According to DFT-PBEsol, GdRu2Ge2 (I4/mmm) (+1% biaxial strain in the (001) plane, other dimensions held) has a calculated E_gap of 0.0 eV. At the rVV10 level, GeSb2S4 (R3m) (remark: doubtful: the gap is so narrow that the bands may be inverted) shows an orientationally averaged effective hole mass (harmonic average) of 0.385 m0. According to GFN1-xTB (tight binding), boron nitride (BN) (P63/mmc) (+2% biaxial strain in the (0001) plane) has a calculated smallest direct gap of 3.165 eV. Experimentally, BN (hexagonal layered, P63/mmc) has a smallest direct gap of 6.36 eV (film, 300 K, photocurrent excitation spectroscopy). At the DFT (LDA) level, HfZrVN3 (P3m1) (remark: doubtful) shows a density of states within about 0.4 eV of the Fermi energy of 0.510 states/eV per atom. At the DFT-PBE level, a 2D form of InSbTe2Se (on the lattice of BiSbTe2Se) (remark: doubtful) shows a valence band maximum below the vacuum level of 5.6 eV. At the GFN1-xTB (tight binding) level, Ge2Si (C2/m) (at 4 GPa) shows a softest optical mode frequency at q = 0 (negative if unstable) of 63.49 cm-1. At the DFT-PBEsol level, Ba2ZrTiO6 (P4/mmm) (-0.5% uniaxial strain along [001]) (remark: doubtful) shows an orientationally averaged effective hole mass (harmonic average) of 1.181 m0. At the DFT (LDA) level, La2LuAlO6 (C2/m) shows an atomic volume of 12 A^3/atom. According to revPBE+D3(BJ), NaCl-type barium oxide has a bulk modulus K of 70 GPa. In experiments on it, the bulk modulus is 75.4 GPa. According to DFT-r2SCAN, 6R-calcium digermanide has a G_VRH of 39.02 GPa, an E_Hill of 95.19 GPa, a C11 of 112.9 GPa, a C12 of 33.01 GPa, a C13 of 32.23 GPa and a C33 of 91.34 GPa. At the RPBE level, MgZn2Se3 (Imm2) (+4.5% uniaxial strain along [001], other dimensions held) shows an orientationally averaged effective hole mass (harmonic average) of 0.319 m0, a strain energy per atom of 10.04 meV atom⁻¹ and a stress along the uniaxial loading direction (positive for tension) of 2.843 GPa. According to PBE+D3(BJ), LiHgP (F-43m) (+1% biaxial strain in the (111) plane) has a strain energy per atom of 1.409 meV atom⁻¹ and an average in-plane normal stress (+ tensile, − compressive) of 1.186 GPa. At the DFT-PBEsol level, a sheet of SrBiSe2F (on the lattice of SrBiS2F) shows an electron band mass of 0.15 m0. According to r2SCAN+D4, HgInO2 (P4mm) has a density of states within about 0.2 eV of the Fermi energy of 0.337 states/eV per atom. According to MACE-MPA-0 (machine-learned potential), magnesite (magnesium carbonate) (+1.5% biaxial strain in the (11-20) plane) has a strain energy per atom of 2.750 meV atom⁻¹ and an average in-plane normal stress (+ tensile, − compressive) of 2.916 GPa. According to DFT (LDA), ordered PtS0.5Se1.5 (P3m1) (remark: doubtful: it includes the strain energy of another functional's geometry) has a formation energy per atom of -0.4 eV per atom. At the HSE06+D3(BJ) level, Nb3VC2 (P3m1) (+1.2% shear strain between [0001] and [11-20]) shows a calculated E_gap of 0.0 eV. According to DFT-PBEsol, SrBaZr2O6 (Pmm2) has a formation energy per atom of -3.6 eV per atom. At the DFT-PBEsol level, PtAg2H2 (Immm) (+1.5% uniaxial strain along [010]) shows an a of 2.872 Å, a b lattice parameter of 3.862 Å, a c-axis lattice parameter of 10.29 Å, a density of 12.01 g cm⁻³, a mean NN distance of 1.775 Å and a shortest Pt nearest-neighbour distance of 1.679 Å. According to DFT-r2SCAN, Zr3GeO8 (Pmmm) (on the lattice of Zr3NbO8) has a mean NN distance of 2.151 Å and a mean distance between the germanium site and the 8 closest atoms of 2.130 Å. According to DFT-PBE, rutile tin dioxide (P42/mnm) (-1.2% biaxial strain in the (110) plane) has an atomic volume of 12 A^3/atom. Experimentally, unstrained SnO2 (P42/mnm) has a volume of 11.91 Å³/atom (diffraction). At the r2SCAN+rVV10 level, La2Ru3Fe3Si4 (P2/m) shows a density of states within about 0.4 eV of the Fermi energy of 0.575 states/eV per atom, a spin polarisation of the electronic states near the Fermi level of -35.73 % and a highest spin moment of any atom of 2.037 μB. At the PET-OMat-S+D3(BJ) (machine-learned potential) level, ordered InSe0.625S0.375 (Pm) shows a G_VRH of 14.84 GPa, an E_Hill of 37.81 GPa and a Hill-averaged Poisson ratio of 0.274. At the DFT-PBEsol level, CoMo (Pm-3m) shows a density of states within about 0.2 eV of the Fermi energy of 1.614 states/eV per atom, a spin polarisation of the electronic states near the Fermi level of -26.85 % and a highest spin moment of any atom of 1.542 μB. At the DFT-PBE level, BeCd2S2Se (P3m1) shows a bulk modulus K of 55 GPa. According to DFT-PBEsol, a 2D form of SnGa2Te4 has a formation energy per atom of -0.2 eV per atom. According to PET-OMat-S (machine-learned potential), Fe2Ir3PdNi2 (Pmm2) (remark: not the ground state; without LO-TO splitting) has a highest phonon wavenumber at q = 0 (without LO–TO splitting) of 244 cm-1. At the revPBE+SOC level, TaMoS4 (P-6m2) shows a density of states within about 0.2 eV of the Fermi energy of 0.370 states/eV per atom. According to DFT-r2SCAN, ordered NiGe0.25Si0.75 (P21) has an atomic volume of 12 A^3/atom. According to rev-vdW-DF2, SnZn3S4 (Pm) has a density of 3.814 g cm⁻³, a mean NN distance of 2.325 Å, an a of 5.286 Å, a b lattice parameter of 3.823 Å, a c-axis lattice parameter of 9.774 Å and a β (conventional cell) of 102.4 deg. At the RPBE level, lanthanum lutetium oxide (LaLuO3) (P3m1) shows an atomic volume of 15 A^3/atom. According to PBE0, SnSiC2 (P3m1) has a calculated smallest direct gap of 4.033 eV.